Mg2Zr2NiPtZn2 [P-4m2] was studied in r2SCAN, where its nearest neighbours (Zr–Ni) equals 2.75 Å, its nearest neighbours (Zr–Zn) equals 2.75 Å, its nearest neighbours (Mg–Ni) equals 2.77 Å, its nearest neighbours (Mg–Zn) equals 2.77 Å and its nearest neighbours (Mg–Pt) equals 2.80 Å.

Within r2SCAN, Sc2RhPt9 [P4/mmm] is found to have a site moments (Rh) of 1.07 μB.

Sr2NBr [P6_3/mmc] was studied in r²SCAN+rVV10 shifted to the HSE06 gap, where its onset of direct absorption at 1 per μm equals 3.06 eV, its calculated onset above band gap equals 0.09 eV, its onset of direct absorption at 10 per μm equals 3.51 eV, its direct absorption at 589 nm equals 0.00 per μm and its efficiency of an ideal solar cell 0.5 μm thick by direct absorption equals 3.7 %.

Within r2SCAN, HfZrTiNi3PdAs4 [Pm] is found to have an electrons per atom (filled shells, Hf 5d) of 3.2, a band centre from the Fermi level (filled shells, Hf 5d) of -3.33 eV, an electrons per atom (filled shells, Zr 4d) of 3.1, a band centre from the Fermi level (filled shells, Zr 4d) of -3.12 eV, an electrons per atom (filled shells, Ti 3d) of 3.0 and a band centre from the Fermi level (filled shells, Ti 3d) of -2.34 eV.

Bi14O20(SO4) [Cm] was studied in r2SCAN, where its hole mass (at 13° from the normal to the bc plane) equals 8.6 m_e, its hole mass (along b) equals 12 m_e and its hole mass (at 13° from c) equals 17 m_e.

Within r2SCAN, CaEuO(BO3) [Pnma] is found to have a net moment of 0.86 μB/atom.

Within r2SCAN, AgAuSn [R-3m] is found to have an absorption of a small sphere in water (400 to 700 nm) of 17 μm²/μm³ and an absorption of a small sphere in water (700 to 1350 nm) of 4.3 μm²/μm³.

BaAgP3O9 [P2_12_12_1] was studied in HSE06, where its calculated least direct gap equals 5.16 eV and its calculated band gap with spin-orbit coupling equals 5.08 eV.

TlInSiF6 [P3m1] was studied in r2SCAN, where its energy of formation equals -2.81 eV/atom.

LiAu(IO3)4 [P-1] was studied in r²SCAN+rVV10, where its hole mass (at 16° from a) equals 1.7 m_e, its hole mass (at 13° from c) equals 1.9 m_e and its hole mass (at 11° from the normal to the ac plane) equals 4.2 m_e.

SrAu2In2 [I4/mmm] was studied in r2SCAN, where its absorption of a small sphere in water (400 to 700 nm) equals 26 μm²/μm³ and its absorption of a small sphere in water (700 to 1350 nm) equals 5.1 μm²/μm³.

C9H9NO5S [P-1] was studied in r²SCAN+rVV10, where its energy above hull equals 201 meV/atom, its cohesive energy equals 4.94 eV/atom and its density equals 1.75 g/cm³.

Within r2SCAN, ordered W0.25Mo0.75 [Pm-3n] is found to have an interband ε2 (3 eV) of 20 and an interband ε2 (5 eV) of 22.

La2CuIn [Fm-3m] was studied in r2SCAN, where its colour CIELAB (L*) equals 80, its colour CIELAB (a*) equals -6, its colour CIELAB (b*) equals 4 and its colour CIELAB (C*) equals 7.

ThZn4Ga3 [P4/mmm] was studied in r2SCAN, where its wavelength (dip in reflectance) equals 690 nm and its reflectance (dip in reflectance) equals 53 %.

In the lab, C6H18N2O10Te2V2 (P21/c) shows a volume of 9.56 Å³/atom (100 K, diffraction). Within r²SCAN+U+rVV10, C6H18N2O10Te2V2 [P2_1/c] is found to have a volume of 9.3 Å³/atom.

Sr3CrP3 [Cmce] was studied in r²SCAN+rVV10, where its other spins edge below the valence band top equals 0.72 eV and its other spins edge above the conduction band bottom equals 0.58 eV.

Cs2NpBr5Cl [I4mm] was studied in r²SCAN+rVV10, where its electron mass (in the ab plane) equals 15 m_e and its electron mass (along c) equals 8.5 m_e.

Within r²SCAN shifted to the HSE06 gap, CaAu2(SO4)4 [C2/m] is found to have a refractive index at long wavelengths of 1.82, an electronic permittivity of 3.33, a refractive index at 589 nm of 1.89, a birefringence at long wavelengths of 0.267, a birefringence at 589 nm of 0.330 and a Abbe number of 16.

Within r2SCAN, Zr3Cu4Ge2 [P-62m] is found to have an absorption of a small sphere in water (400 to 700 nm) of 13 μm²/μm³ and an absorption of a small sphere in water (700 to 1350 nm) of 4.7 μm²/μm³.

BaAuPuS3 [Cmcm] was studied in r2SCAN, where its electron density of states mass equals 8.8 m_e, its effective density of conduction states at 300 K equals 6.5e+20 per cm³, its distance to the next conduction band of its spin equals 0.00 eV, its distance to the conduction bottom of the other spin equals 0.61 eV, its hole mass equals 1.2 m_e and its hole density of states mass equals 0.92 m_e.

Within r²SCAN+U, BaSm2NiO5 [Immm] is found to have a mean electron mass of 0.85 m_e.

KBa4F10 [I4/m] was studied in r2SCAN, where its energy of formation equals -3.70 eV/atom.

Within r2SCAN, KNa2AlO3 [Pnma] is found to have a hole mass (along b) of 4.5 m_e, a hole mass (along a) of 4.8 m_e and a hole mass (along c) of 12 m_e.